Computed values

Q: What does DFT (PBEsol) give for TiLaN2 (space group R-3m)?
A: The density of electronic states g(E) within roughly 0.2 eV on either side of the Fermi level is 0.302 states/eV per atom, the average band velocity magnitude at E_F is 6.289 10⁵ m/s, the shear modulus (VRH average) is 117.9 GPa, the VRH-averaged elastic modulus E is 294.0 GPa, the stiffness matrix element C11 is 302.7 GPa and the stiffness matrix element C12 is 85.03 GPa.

Q: What does DFT (PBEsol) give for ZnAu4La (space group F-43m)?
A: The density of electronic states g(E) within roughly 0.2 eV on either side of the Fermi level is 0.552 states/eV per atom, the shear modulus (VRH average) is 10.34 GPa, the VRH-averaged elastic modulus E is 30.14 GPa, the stiffness matrix element C11 is 129.8 GPa, the stiffness matrix element C12 is 112.3 GPa and the stiffness matrix element C44 is 11.57 GPa.

Task: estimate the DFT (PBEsol) result for Hf2VMoGa2 (space group P-4m2).
Answer: V/N 16.6 Å3/atom

Q: What does r2SCAN meta-GGA give for NiAs-type TiAs (P = 4 GPa)?
A: The volumetric change is -3.004 %.

In the lab, Li0.5Ag0.5GaSe2 (alloy, I-42d) shows a band gap of 2.2 eV.
Q: What does HSE06 hybrid DFT give for Ga2AgLiSe4 (space group I-4)?
A: The theoretical lowest direct band-gap energy E_dir is 2.317 eV.

Task: estimate the r2SCAN meta-GGA result for SnGe3 (space group P-4m2).
Answer: V/N 25.8 Å3/atom

Q: What does DFT-LDA give for BaKI3 (space group Cmcm)?
A: The electron band mass is 0.74 m0.

Q: What does vdW-DF-cx give for V2CN (space group Amm2)?
A: The density of electronic states g(E) within roughly 0.4 eV on either side of the Fermi level is 0.461 states/eV per atom.

Q: What does WC give for RuMo2 (space group P4/mmm)?
A: The density of electronic states g(E) within roughly 0.2 eV on either side of the Fermi level is 1.325 states/eV per atom.

Task: estimate the DFT (PBEsol) result for Ge4SnSSe4 (space group R3m) (remark: doubtful: it relaxed to a cell whose proportions differ from the given one's by over 8%).
Answer: lowest optical-branch frequency at the BZ center (negative for an imaginary mode) 45.77 cm⁻¹

Task: estimate the DFT (PBEsol) result for Au3In2Sb5 (space group R3m).
Answer: density of electronic states g(E) within roughly 0.2 eV on either side of the Fermi level 0.553 states/eV per atom

Q: What does r2SCAN meta-GGA give for ZrTi2Pt3Si3 (space group P3m1) (+2% biaxial strain in the (0001) plane, other dimensions held)?
A: The average nearest-neighbor distance ⟨d_NN⟩ is 2.555 Å, the shortest Zr–neighbor distance in the first coordination shell is 2.651 Å and the distance from zirconium to the furthest atom in its first coordination sphere is 2.687 Å.

Q: What does r2SCAN meta-GGA give for TaZrSi (space group I4/mmm)?
A: The 300 K lattice-scattering resistivity in the basal plane is 15.96 μΩ cm, the e-ph resistivity at 300 K (I ∥ c) is 26.86 μΩ cm, the λ is 0.320 and the electron mean free path (EMFP) at 300 K is 9.722 nm.

Task: estimate the r2SCAN meta-GGA result for Rb2Cs2HgP2 (space group R-3m) (remark: without LO-TO splitting).
Answer: highest phonon wavenumber at q = 0 (without LO–TO splitting) 321 cm⁻¹

Q: What does DFT (PBEsol) give for IrNaSe2 (space group P-3m1) (remark: doubtful)?
A: The static dielectric constant ε_0 is 14.7.

Q: What does PET-OMAD-S (machine-learned potential) give for cubic Hf3N4 (uniaxial [110] strain of -3%)?
A: The total energy per atom referenced to zero strain is 12.18 meV/atom and the axial stress under uniaxial loading (tensile positive) is -12.82 GPa.